How well do first-principles methods describe C6H8N2O3S (P21/c)?

Volume. Calculations give 9.15 Å³/atom with r2SCAN+rVV10. Experiment gives 9.51 Å³/atom (295 K, diffraction).